[r2SCAN] As2CsO6Ta [Cm]: volume = 18.1 Å³/atom
[r2SCAN] Ag37Pb2 [P-3]: volume = 18.1 Å³/atom
[r2SCAN] CuGaAl2Si2O10 [Pca21]: volume = 10.8 Å³/atom
[r2SCAN+rVV10] BaN6Si3Sr2 [P21/c]: volume = 14.1 Å³/atom
[r2SCAN+rVV10] cesium bismuth fluoride Cs2BiF7 [Fmm2]: volume = 23.3 Å³/atom
[r2SCAN] KLaMg3Sb4O15 [P-3]: volume = 13.1 Å³/atom
[r2SCAN] bismuth rhenium oxide BiReO4 [Cmcm]: volume = 13.3 Å³/atom [expt.: volume = 13.20 Å³/atom (diffraction)]
[r2SCAN+rVV10] antiperovskite La3InO [Pm-3m]: volume = 25.9 Å³/atom
[r2SCAN] Ba6NOSnZn [P2]: volume = 33.4 Å³/atom
[r2SCAN] Dy5Y3Pt2Al2 [F-43m]: volume = 25.9 Å³/atom
[r2SCAN+rVV10] Al2Cd3P8Si3 [Pc]: volume = 20.9 Å³/atom
[r2SCAN] hafnium tungsten carbide Hf3WC4 [Pm-3m]: volume = 11.8 Å³/atom